DFT results

| formula | symmetry | system | functional | remark | result | measured |
|---|---|---|---|---|---|---|
| tetragonal silicon disulfide | I-42d, tetragonal | (110) facet, 7.6 Å slab | PBE0@PBE | - | computed direct band gap 4.180 eV | - |
| InGaN2 | P3m1, trigonal | - | HSE06@PBE | - | computed widest band gap in the vicinity of the Fermi level 1.356 eV; computed ε(lowest unoccupied) − ε(highest occupied) 1.356 eV | In0.5Ga0.5N (alloy, wurtzite, P63mc): band gap 1.75 eV (film, 295 K, optical absorption) |
| HfZrTi2O8 | Pm | neutral Ti vacancy (site 1 of 2), 24-atom cell | GGA-PBEsol | - | computed widest band gap in the vicinity of the Fermi level 2.387 eV; computed ε(lowest unoccupied) − ε(highest occupied) 0.543 eV | - |
| Cd2Hg3Te5 | R3m, rhombohedral | - | PET-OMat-S+D3(BJ) (machine-learned potential) | - | enthalpy of formation -0.19 eV atom⁻¹ | - |
| C15 ZrV2 | - | Ti(Zr) defect, 25% Ti doping | LAK | - | N(E) within ~0.4 eV of EF 1.770 states/eV per atom | - |
| ScTaC2 | R-3m | - | GGA-PBEsol | - | N(E) within ~0.2 eV of EF 0.149 states/eV per atom | - |
| ReAg2Cl6 | R-3, rhombohedral | sheet, 1 monolayer | DFT-LDA | - | total magnetic moment per atom 0.33 μ_B/atom | - |
| type-VIII clathrate silicon | - | neutral V(Si) defect (site 3 of 4), supercell of 46 atoms | GGA-PBE | - | average nearest-neighbor outward relaxation at the defect site -0.071 Å; largest displacement of a host atom 0.198 Å | - |
| Cs3KAg4Ti2Te8 | Amm2 | - | PET-OMat-S+D3(BJ) (machine-learned potential) | - | enthalpy of formation -0.68 eV atom⁻¹ | - |
| Ge2Si5 | C2/m, monoclinic | neutral V(Ge) defect (next to 1 Ge and 3 Si), supercell of 42 atoms | rSCAN | - | computed ε(lowest unoccupied) − ε(highest occupied) 0.000 eV | - |
| Sr5P3O12 | P-1, triclinic | - | SevenNet-0 (machine-learned potential) | - | polycrystalline shear modulus in the Voigt-Reuss-Hill approximation 25.57 GPa; modulus of elasticity (Hill average) 67.81 GPa; ω_max(Γ) of the simulation cell 756.8 cm^-1; isotropic Poisson ratio (VRH) 0.326; longitudinal wave velocity of the polycrystalline aggregate 4.641 km/s; transverse sound velocity vt of the polycrystalline aggregate 2.357 km/s | - |
| gray tin (tin) | - | (111) facet, slab thickness 18.8 Å, H-passivated | GGA-PBEsol | doubtful | N(E) within ~0.2 eV of EF 0.026 states/eV per atom | - |